DFT (PBE) predicts that a (111)-oriented surface of L12 AuCu3 in Pm-3m, #221 (8.6 Å thick film) has a work function of 4.9 eV.
HSEsol predicts that a phosphorus dopant on an oxygen site (site 3 of 3) in TiV3O8 in Cmmm, #65 (1-in-16 replacement) has a total spin moment per cell of 5 Bohr magnetons and a maximum atom-resolved spin moment of 1.091 Bohr magnetons.
HSE06 hybrid DFT gives ordered PbTe0.25S0.25Se0.5 in P4mm, #99 a calculated E_g of 0.6 eV.
DFT (PBE) predicts that ordered Sr0.5Ca0.5BrCl in R3m, #160 has an average volume per atom of 30 Å³/atom.
r²SCAN+rVV10 predicts that Cs2K2Ag2SbBi in Pm, #6 (remark: doubtful: it includes the strain energy of another functional's geometry) has a mixing energy relative to K4Ag2SbBi and Cs4Ag2SbBi in the Amm2 structure of 23.09 meV per atom.
WC predicts that a (100)-oriented surface of Ga2AlNP2 in Imm2, #44 (7.3 Å thick film) has an IP of 5.2 eV.
DFT-LDA predicts that Sc2InN3 in P-3m1 has an a-axis length of 3.186 Å and a c-axis length of 15.51 Å.
EAM (force field) gives cobalt in Fm-3m, #225 an average volume per atom of 11 Å³/atom. Experiment gives it a volume of 11.13 Å³/atom (diffraction).
DFT (PBE) gives a (111)-oriented surface of K2PtCl6-type rubidium hexachlorotitanate (11.8 Å thick film) an avg. NN distance r_NN of 2.613 Å, a film thickness measured between the outermost atomic centers of 8.684 Å and a shortest interatomic contact of 2.342 Å.
PBE+D3(BJ) gives a free-standing 2D crystal of NbSnSeS3 in Pm, #6 (2 layers thick) a work function of 5.5 eV.
DFT (PBE) predicts that a (11-20)-oriented surface of CoAuIn2Al2 in R-3m, #166 (6.3 Å thick film) has a work function of 4.3 eV.
DFT (PBEsol) predicts that ordered Al0.125In0.25Ga0.625As in Cm, #8 (remark: doubtful: it includes the strain energy of another functional's geometry) has a mixing energy relative to In3Ga5As8 and Al3Ga5As8 in the Cm structure of 4.734 meV per atom.